Simulation summary

crystal, symmetry, case, functional, remark, result, observed
YScAl2O6, Imm2, -, optB86b-vdW, doubtful: it includes the strain energy of another functional's geometry, enthalpy of mixing ΔH_mix from the Imma end members YAlO3 and ScAlO3 9.442 meV per atom, -
Zr5CuPb3, P63/mcm, "Au substituting for Cu, 1 in 4", GGA-PBE, -, ΔE_sub -0.52 eV, -
trigonal SnRb2F6, #164, "(10-10) surface plane, 16.1 Å film", GGA-PBE, -, surface formation energy 0.16 J/m2, -
GeSiO4, P21/c, "(001) surface, 7.0 Å film", GGA-PBEsol, doubtful: it includes the strain energy of another functional's geometry, surface formation energy 1.72 J/m2, -
pyrite-type PdSb2, -, "Ge on the Sb site, 12.5% Ge", DFT-LDA, -, electronic density of states near the Fermi level (within about 0.4 eV) 0.401 states/eV per atom, -
Al5PAs3Sb, R3m, -, PBE+D3(BJ), -, theoretical direct band gap 0.737 eV, -
Au, Fm-3m, "(111) surface, 7.1 Å film", GGA-PBEsol, -, surface formation energy 0.96 J/m2, "Au (fcc, Fm-3m): mean surface energy 1.4 J/m²"
trigonal GaAl3In4S2Se6, #156, -, PBE+D3(BJ), -, harmonic average of the effective mass of holes over crystal directions 0.321 m_e, -
rhombohedral GaInS3, #155, "(10-10) surface plane, 7.3 Å film", SevenNet-l3i5+D3(BJ) (machine-learned potential), -, surface formation energy 0.17 J/m2, -
trigonal Sn2Pb3GeP6, #157, -, r2SCAN+D3(BJ), -, mass per unit volume 5.273 g cm⁻³; ⟨dNN⟩ 2.470 angstrom; a-axis lattice constant 6.799 angstrom; c lattice constant 8.791 angstrom; mean bond length at the Sn site for 4-fold coordination 2.547 angstrom; mean bond length at the Ge site for 4-fold coordination 2.356 angstrom, -
hexagonal WS2, #194, "two-dimensional crystal, 2 layers", HSE06@PBE, -, theoretical energy gap 1.88 eV, "WS2 (monolayer, P63/mmc): optical gap 1.97 eV (monolayer, photoluminescence)"
B2 ZnTi, -, "neutral missing Ti atom, 32-atom cell", GGA-PBE, -, average nearest-neighbor outward relaxation at the defect site -0.175 angstrom; maximum atomic displacement in the host lattice 0.175 angstrom, -